Computed values

Ag2PbSnCl6 (space group R3), I substituting for Cl (site 1 of 2), 1 in 24 / DD-r²SCANH / calculated maximum gap around the Fermi energy 4.479 eV / calculated electronic gap between occupied and empty levels 4.479 eV
Ge2As2Te5 (space group P-3m1) / DFT-HSE06 / calculated maximum gap around the Fermi energy 0.528 eV / calculated electronic gap between occupied and empty levels 0.528 eV
CoAl5 (space group I4/mcm), copper at the cobalt position, 1 in 4 / HISS / DOS within ~0.4 eV of EF 0.237 states/eV per atom
LaBiO2Te (space group I4mm) / DFT-PBEsol / ΘD (elastic) 246.3 K
Hf3Zr2S2Se8 (space group Cm) / r²SCAN+D3(BJ) / hole eff. mass (directional harmonic avg.) 0.351 m₀
SrRu2SiP (space group I4mm), (100) facet, 8.2 Å film / BEEF-vdW / DOS within ~0.2 eV of EF 0.589 states/eV per atom
SnSSe (space group P63mc), sheet, 2 layers / DFT (LDA) / hole eff. mass (directional harmonic avg.) 0.371 m₀
Zr4SnPN2 (space group P-6m2), (11-20) surface, 8.3 Å film / DFT-HSE06 (remark: doubtful: it includes the strain energy of another functional's geometry) / surface energy per unit area 1.75 J/m2
HgPbO3 (space group R-3), (11-20) facet, 8.7 Å film / DFT-PBEsol / surface energy per unit area 0.74 J/m2
L12 Fe3Ge / HISS / DOS within ~0.4 eV of EF 0.358 states/eV per atom / spin polarization near EF -31.74 % / largest local magnetic moment (spin contribution) 3.053 Bohr magnetons; vs experiment: ordered moment 2.2 μB (for Fe, by magnetisation measurements)
In6P2As3Sb (space group P1), neutral antimony on the arsenic site (site 1 of 3), 24-atom cell, from the pure elements / DFT-r2SCAN / formation energy 0.51 eV
YMoN3 (space group P21/m), (110) facet, 6.0 Å film / DFT-HSE06 / calculated bandgap energy 2.65 eV
Ca6GeO8 (space group Fm-3m), neutral oxygen vacancy defect (5-fold site), 30-atom cell / DFT-HSE06 / calculated maximum gap around the Fermi energy 3.057 eV / calculated electronic gap between occupied and empty levels 3.057 eV
MgGeP2 (space group I-42d), Be substituting for Mg, 1 in 10 / MS1 (remark: doubtful: it includes the strain energy of another functional's geometry) / energy of substitution 0.70 eV
CaTiSeO6 (space group P312) / MACE-MPA-0 (machine-learned potential) / atomic volume 12.5 A^3/atom
ScBi2SbSe6 (space group Cm), sheet, 1 layer / HSE06+D3 (remark: doubtful) / CBM depth below vacuum 4.69 eV